Simulation summary

Q: What does GGA-PBEsol give for B1 YN (remark: without LO-TO splitting)?
A: The top optical phonon is 186 cm⁻¹.

Task: estimate the GGA-PBE result for monoclinic In₅Fe₂Zr₄ (space group P2/m, No. 10).
Answer: volume 20.7 Å³ per atom

Task: estimate the GGA-PBEsol result for tetragonal Ru₂TaTi (space group P4/mmm, No. 123).
Answer: elastic constant C13 227.7 GPa, elastic constant C33 316.0 GPa, elastic constant C44 94.39 GPa, Poisson's ratio (Hill average) 0.358, longitudinal speed of sound in a polycrystal 5.433 km/s and transverse speed of sound in a polycrystal 2.554 km/s

Q: What does GGA-PBEsol give for rhombohedral TiZr₂HfSe₈ (space group R3m, No. 160)?
A: The volume is 20.6 Å³ per atom.

Q: What does WC give for monoclinic Mn₂HgO₄ (space group C2/c, No. 15)?
A: The mean electron mass is 0.43 electron masses.

Q: What does LDA give for a nanosheet of WS₂ (ε_xx = +4.5%, other strain components zero, x ∥ shortest lattice vector)?
A: The theoretical band gap is 1.28 eV.

Q: What does PET-OMAD-S (machine-learned potential) give for hexagonal Ag₂Ba₂CS (space group P-6m2, No. 187)?
A: The volume is 23.1 Å³ per atom.

Task: estimate the GGA-PBEsol result for wurtzite GaN (space group P63mc).
Answer: mean electron mass 0.17 electron masses
When it is measured, the electron mass is 0.2 m_e.

Task: estimate the GGA-PBEsol result for bromargyrite (AgBr).
Answer: volume 22.8 Å³ per atom
In experiments on it, the volume is 24.04 Å³/atom (diffraction).

Q: What does GGA-PBE give for LaGdO2Te (space group P3m1)?
A: The volume is 21.3 Å³ per atom.

Q: What does GGA-PBEsol give for antiperovskite Cr3GaN (space group Pm-3m) (+3% uniaxial strain along [111])?
A: The volume is 10.9 Å³ per atom.

Task: estimate the GGA-PBE result for rhombohedral Sn₂ZnCdO₆ (space group R3, No. 146) ((0001)-plane biaxial strain: -0.8%).
Answer: lattice constant a 5.434 Å, lattice constant c 14.81 Å, density 6.723 g/cm³, mean distance to the nearest neighbour 2.081 Å, shortest distance from Zn to its first shell of neighbours 2.070 Å and longest distance from Zn to its first shell of neighbours 2.070 Å

Q: What does GGA-PBE give for hexagonal VHI (space group P6₃/mmc, No. 194)?
A: The energy of formation is 0.11 eV per atom.

Q: What does GGA-PBE give for monoclinic TaLuO₄ (space group P2/c, No. 13) (+0.75% axial strain in the [100] direction) (remark: doubtful)?
A: The hole mass (harmonic mean over directions) is 2.078 m_e.

Q: What does GGA-PBE give for tetragonal Ni₃Fe₂Mn (space group P4/mmm, No. 123) (+1% (001) biaxial strain, out-of-plane dimension fixed)?
A: The net moment is 1.71 μB per atom.

Q: What does GFN1-xTB (tight binding) give for rhombohedral ordered Ge₀.₁₂₅Si₀.₈₇₅ (space group R3, No. 146) ((0001)-plane biaxial strain: +1.6%)?
A: The density of states within about 0.2 eV of the Fermi level is 0.093 states/eV per atom, the energy relative to the unstrained cell is 3.948 meV/atom and the mean in-plane stress, positive in tension is 1.899 GPa.

Task: estimate the GGA-PBE result for HfSi5Ge6 (space group Cm).
Answer: mean distance from the Hf site to its 4 nearest neighbours 2.634 Å

Q: What does GGA-PBE give for orthorhombic NiPt₂Co (space group Cmmm, No. 65) ((100)-plane biaxial strain: +0.75%) (remark: not the ground state)?
A: The net moment is 0.00 μB per atom.

Q: What does SevenNet-0 (machine-learned potential) give for hexagonal WAs₂ (space group P6₂22, No. 180) (remark: without LO-TO splitting)?
A: The top optical phonon is 200 cm⁻¹.

Task: estimate the LDA result for rhombohedral Sc₂Sb₂Te₃ (space group R-3m, No. 166).
Answer: volume 28.0 Å³ per atom

Task: estimate the PBE+D3(BJ) result for monoclinic Mo₂Nb₂Se₅Te₃ (space group Pm, No. 6) (-1.6% axial strain in the [001] direction).
Answer: density of states within about 0.4 eV of the Fermi level 0.418 states/eV per atom, energy relative to the unstrained cell 0.753 meV/atom and uniaxial stress, positive in tension -0.773 GPa

Q: What does GFN1-xTB (tight binding) give for rhombohedral ordered InP₀.₂₅As₀.₇₅ (space group R3m, No. 160) (-1.2% axial strain in the [11-20] direction)?
A: The volume is 27.6 Å³ per atom.

Task: estimate the GFN1-xTB (tight binding) result for monoclinic Ga₅NP₃As (space group Cm, No. 8).
Answer: bulk modulus 68 GPa

Q: What does GGA-PBE give for Zn3SeTe2 (space group Cmc21) (+4.5% biaxial strain in the (001) plane, other dimensions held) (remark: doubtful)?
A: The energy relative to the unstrained cell is 33.34 meV/atom.

Task: estimate the GGA-PBEsol result for AuCdSi (space group Fmmm).
Answer: energy of formation 0.13 eV per atom

Task: estimate the MACE-MPA-0 (machine-learned potential) result for trigonal Lu₂Y₂La₂O₉ (space group P3m1, No. 156) (-1.2% axial strain in the [0001] direction).
Answer: volume 14.3 Å³ per atom

Task: estimate the WC result for rhombohedral Ga₂InYO₆ (space group R3, No. 146).
Answer: theoretical smallest direct gap 2.557 eV

Task: estimate the GGA-PBE result for tetragonal Cu₂ZrHfSi₄ (space group P4mm, No. 99) ((001)-plane biaxial strain: -1%).
Answer: strain normal to the (001) plane 0.980 %

Q: What does GGA-PBE give for Pt4GeSi (space group P-6m2) (at 6 GPa)?
A: The volume is 15.1 Å³ per atom.

Task: estimate the optB88-vdW result for orthorhombic Ag₂AuRu (space group Pmm2, No. 25).
Answer: density of states within about 0.2 eV of the Fermi level 0.774 states/eV per atom and mean Fermi velocity 3.437 10⁵ m/s

Task: estimate the LDA result for trigonal ordered Ge₀.₇₅Sn₀.₂₅ (space group P-3m1, No. 164).
Answer: energy of formation 0.05 eV per atom

Q: What does SevenNet-l3i5 (machine-learned potential) give for hexagonal MoN (space group P6₃/mmc, No. 194) ((0001)-plane biaxial strain: -0.8%)?
A: The volume is 10.1 Å³ per atom.
In experiments on unstrained MoN (P63mc), the volume is 10.01 Å³/atom (diffraction).